When rhombohedral ordered InSe0.75S0.25 (R3m, no. 160) (-1% uniaxial strain along [11-20]) is calculated with LDA, the computed smallest direct gap is 0.389 eV. When tetragonal FeRuCuAl3 (I4/mmm, no. 139) is calculated with LDA (remark: doubtful: it includes the strain energy of another functional's geometry), the formation energy is -0.5 eV/atom. We ran r²SCAN on orthorhombic TaTiC (Pmmn, no. 59) and found that its density is 9.936 g/cm³, its mean distance to the nearest neighbour is 2.124 Å, its lattice constant a is 3.064 Å, its lattice constant b is 4.271 Å, its lattice constant c is 6.152 Å and its mean distance from the Ta site to its 2 nearest neighbours is 2.154 Å. When γ-Ba4Ta2O9 (P6_3/m, no. 176) is calculated with r2SCAN50, the computed smallest direct gap is 8.727 eV. When monoclinic BeHgZn3S3Te2 (Cm, no. 8) is calculated with r²SCAN, the lowest optical phonon at the zone centre (negative if imaginary) is 23.82 cm⁻¹. When orthorhombic CuAl5 (Pmmm, no. 47) (on the lattice of AgAl5) is calculated with r²SCAN, the mean distance to the nearest neighbour is 2.755 Å and the mean distance from the Cu site to its 12 nearest neighbours is 2.796 Å. When tetragonal CrN (I4/mmm, no. 139) is calculated with PBEsol+DMFT, the largest lasting moment of a d shell in the paramagnet is 2.667 μB and the largest instantaneous moment of a d shell is 2.917 μB. When rhombohedral Hf2TaV3N6 (R32, no. 155) (on the lattice of Hf2TaNb3N6) is calculated with HSE06, the density of states within about 0.4 eV of the Fermi level is 0.357 states/eV per atom. When tetragonal Cu3BiS4 (I-42m, no. 121) is calculated with HSE06 (remark: doubtful: it includes the strain energy of another functional's geometry), the formation energy is -0.2 eV/atom. We ran HSE06 on orthorhombic ordered In0.75Ga0.25Se (Cmcm, no. 63) and found that its computed band gap is 0.9 eV. Experimentally, CuAl (C2/m) has a volume of 14.03 Å³/atom (diffraction). When CuAl (P6/mmm) is calculated with HSE06, the volume is 15 Å³/atom. When trigonal SrGaP (P3m1, no. 156) is calculated with PBEsol (remark: without LO-TO splitting), the highest zone-center phonon is 257 cm-1. When HfTi2In (Pmmm) is calculated with HSE06 (remark: without LO-TO splitting), the highest zone-center phonon is 214 cm-1. As measured, Na2O (Fm-3m) has a volume of 14.25 Å³/atom (diffraction). When Na2O (Fm-3m) is calculated with PBEsol+D3(BJ), the volume is 14 Å³/atom. When NbNiSn (P63/mmc) is calculated with PBEsol, the volume is 16 Å³/atom. When rhombohedral MgZnSeTe (R3m, no. 160) (-0.8% biaxial strain in the (0001) plane) is calculated with r²SCAN, the lattice constant a is 4.241 Å, the lattice constant c is 21.01 Å, the density is 4.509 g/cm³, the mean distance to the nearest neighbour is 2.531 Å, the shortest distance from Mg to its first shell of neighbours is 2.572 Å and the longest distance from Mg to its first shell of neighbours is 2.810 Å. When cubic Zr6Sn2O (Fm-3m, no. 225) (on the lattice of Ti6Sn2O) is calculated with r²SCAN, the mean distance to the nearest neighbour is 2.310 Å and the mean distance from the Zr site to its first shell of neighbours is 2.129 Å. When tetragonal CaHfPt2Sn (I-4m2, no. 119) (on the lattice of CaTiPt2Sn) is calculated with r2SCAN+SOC, the computed band gap is 0.0 eV. When Ti2Pt2GeSi (R3m) is calculated with PBEsol, the hole mass (harmonic mean over directions) is 0.695 m_e, the shear modulus (Hill average) is 69.08 GPa, the Young's modulus (Hill average) is 183.0 GPa, the elastic constant C11 is 279.4 GPa and the elastic constant C12 is 128.0 GPa. In the lab, LuNiSb (F-43m) at ambient pressure shows a thermal conductivity of 5.9 W/(m K) (polycrystal, 300 K, less the electrons' part, laser flash). We ran PET-OMAD-S (machine-learned potential) on half-Heusler LuNiSb (at 4 GPa) and found that its mean lattice thermal conductivity at 300 K is 10.25 W/(m K) and its mean lattice thermal conductivity at 300 K with a single isotope of each element is 10.32 W/(m K). We ran PBEsol on triclinic Cs2Bi2O5 (P1, no. 1) (-2.25% uniaxial strain along [100]) (remark: doubtful) and found that its longest distance from Cs to its first shell of neighbours is 3.656 Å. We ran PBEsol on rhombohedral MgCN2 (R-3m, no. 166) (-3% uniaxial strain along [11-20]) and found that its lowest optical phonon at the zone centre (negative if imaginary) is 252.9 cm⁻¹, its mean lattice thermal conductivity at 300 K is 26.09 W/(m K), its lattice thermal conductivity across the c axis at 300 K is 24.82 W/(m K) and its mean lattice thermal conductivity at 300 K with a single isotope of each element is 26.90 W/(m K). We ran PBEsol+U on hexagonal BaMgOS (P6_3mc, no. 186) and found that its hole mass (harmonic mean over directions) is 2.978 m_e, its shear modulus (Hill average) is 24.67 GPa, its Young's modulus (Hill average) is 64.82 GPa, its elastic constant C11 is 92.49 GPa and its elastic constant C12 is 46.97 GPa. When monoclinic ordered In0.5Ga0.5Sb (Cm, no. 8) is calculated with r²SCAN, the mean distance from Sb to its 4 nearest neighbours is 2.750 Å. When rhombohedral Mg6ZnO7 (R-3m, no. 166) is calculated with PBEsol, the electron effective mass is 0.42 m_e. When cubic Pd7Ga (Fm-3m, no. 225) (on the lattice of Pd7Sn) is calculated with PBEsol+DMFT, the largest lasting moment of a d shell in the paramagnet is 0.093 μB, the largest instantaneous moment of a d shell is 0.720 μB and the mass enhancement of the quasiparticles is 1.190. When monoclinic BeCu2BrCl3 (Cm, no. 8) is calculated with HSE06 (remark: doubtful: it includes the strain energy of another functional's geometry), the energy of mixing from BeCu2Cl4 and BeCu2Br4 in the I-42m structure is 2.007 meV/atom. We ran PBEsol on tetragonal TiCo2Pt (P4/mmm, no. 123) (-2.25% biaxial strain in the (001) plane) (remark: doubtful: the cells may be in different spin or electronic states, so their differences needn't come from the stated change) and found that its lowest optical phonon at the zone centre (negative if imaginary) is 161.0 cm⁻¹. We ran HSE06 on tetragonal MgZnCuInS4 (I-4, no. 82) (+6.75% shear strain between [001] and [110]) and found that its computed band gap is 2.1 eV. We ran rVV10 on tetragonal Ca2InSn (P4/mmm, no. 123) (remark: doubtful) and found that its mean Fermi velocity is 6.439 10⁵ m/s. We ran HISS on orthorhombic ZrZn5 (Cmmm, no. 65) and found that its computed band gap is 0.0 eV. We ran PBEsol on tetragonal ordered Cd0.75Zn0.25S (P-4m2, no. 115) and found that its lowest optical phonon at the zone centre (negative if imaginary) is 44.10 cm⁻¹, its mean lattice thermal conductivity at 300 K is 9.678 W/(m K), its lattice thermal conductivity across the c axis at 300 K is 10.03 W/(m K), its lattice thermal conductivity along the c axis at 300 K is 8.985 W/(m K) and its mean lattice thermal conductivity at 300 K with a single isotope of each element is 10.08 W/(m K).